Simulation summary

| crystal | space group | case | method | result | experiment |
|---|---|---|---|---|---|
| Ba2SiO4 | Fddd | on the lattice of Sr2SiO4 | r2SCAN meta-GGA | lowest optical-branch frequency at the BZ center (negative for an imaginary mode) -55.24 cm⁻¹; average ε_∞ 3.308; isotropically averaged refractive index n(λ → ∞) 1.819 | unstrained Ba2SiO4 (Pnma): refractive index 1.81 (at 589 nm, least principal value, immersion) |
| 3R-molybdenum diselenide | - | - | M11 | calculated electronic band gap 5.5 eV | MoSe2 (3-layer polytype, R3m): optical gap 1.51 eV (nanostructure, 2 layers, photoluminescence) |
| hexagonal boron nitride | #187 | - | r2SCAN+rVV10 | a 2.500 Å; crystal density 2.340 g/cm³; average distance from each atom to its closest neighbor 1.444 Å; smallest first-neighbour distance of boron 1.444 Å; distance from B to its farthest first-shell neighbor 1.444 Å | a = 2.504, c = 6.674 Å (α-BN, graphite type); BN (phase not stated): density 2.27 g/cm³ (ceramic) |
| orthorhombic AgCuHfSe₃ | #63 | constrained to the InCuHfSe₃ lattice | r2SCAN-L | calculated E_g^dir 0.300 eV | - |